Computed values

Task: estimate the PBEsol result for a neutral Te vacancy (site 3 of 5) in a sheet of Bi2Sb2SeTe5 (20-atom cell) (remark: doubtful).
Answer: work function Φ 4.6 eV

Q: What does PBE give for a RuRh(11-20) slab (R-3m) (5.3 Å thick layer)?
A: The work function Φ is 4.4 eV.

Q: What does rVV10 give for a nanosheet of TaMoSe4 (Cm) (5L)?
A: The work function Φ is 5.6 eV.

Task: estimate the PBE result for a (100) film of MoPt (about 9 Å thick ({0001} on the underlying hexagonal axes)).
Answer: work function Φ 5.1 eV

Q: What does BLYP give for a LiNiOS(11-20) slab (P3m1) (4.5 Å thick layer)?
A: The work function Φ is 4.9 eV.

Task: estimate the PBEsol result for a CsCl-type ZrRu(110) slab (18.3 Å thick layer).
Answer: work function Φ 4.2 eV

Task: estimate the PBE result for the (010) surface of NbW2Mo2 (Fmmm) (4.5 Å film).
Answer: work function Φ 4.4 eV

Task: estimate the PBEsol result for a Mn2Fe3(001) slab (C2/m) (13.3 Å thick layer).
Answer: work function Φ 4.1 eV

Q: What does optB88-vdW give for a Ti5Nb(010) slab (Cm) (8.5 Å thick layer)?
A: The work function Φ is 3.6 eV.

Q: What does PBE give for an Y2BiO2(100) slab (I4/mmm) (7.8 Å thick layer)?
A: The work function Φ is 3.3 eV.

Q: What does PBEsol give for a TiMo2Si6(001) slab (C222) (19.4 Å thick layer)?
A: The work function Φ is 4.4 eV.

Q: What does LDA give for a TmZn(110) slab (Pm-3m) (4.9 Å thick layer)?
A: The work function Φ is 3.4 eV.

Q: What does r²SCAN give for a LiYGa4(11-20) slab (P-6m2) (8.7 Å thick layer)?
A: The work function Φ is 4.3 eV.

Task: estimate the LDA result for the (110) surface of BeCo2Si (Fm-3m) (5.6 Å film).
Answer: work function Φ 5.3 eV

Q: What does LDA give for a (11-20) thin film of Li (thickness of about 8 Å, with substitution of the outermost Li by Y)?
A: The work function Φ is 3.2 eV.

Task: estimate the LDA result for an ordered CuTe0.5Se0.5(11-20) slab (P-6m2) (10.1 Å thick layer).
Answer: work function Φ 5.3 eV

Q: What does r²SCAN give for a (100) thin film of ordered Zr0.5Ti0.5Si (thickness: approx. 10 Å, indexing: ordered cell)?
A: The work function Φ is 3.5 eV.

Q: What does PBE give for a rock salt NbC(001) slab (Fm-3m) (6.7 Å thick layer)?
A: The work function Φ is 3.5 eV.
When NbC (Fm-3m) is measured, the work function is 3.8 eV.

Task: estimate the PBEsol result for the (100) surface of SrCu2Sb2 (P4/nmm) (4.5 Å film).
Answer: work function Φ 3.9 eV

Q: What does PBEsol give for a W5Mo(010) slab (Cmmm) (4.5 Å thick layer)?
A: The work function Φ is 4.7 eV.

Task: estimate the PBE+D3(BJ) result for a nanosheet of 3R-TaS2 (number of layers: 1).
Answer: work function Φ 5.9 eV
Experiment gives TaS2 (P63/mmc) a work function of 5.6 eV.

Q: What does HSE06 give for the (010) surface of BaPSe3 (P21/c) (16.3 Å film)?
A: The work function Φ is 4.5 eV.

Q: What does LDA give for a nanosheet of ZrSnS2Se2 (Pm) (number of layers: 1) (remark: doubtful)?
A: The work function Φ is 6.1 eV.

Task: estimate the r²SCAN result for a nanosheet of PdTa2S3Se3 (remark: doubtful).
Answer: work function Φ 5.5 eV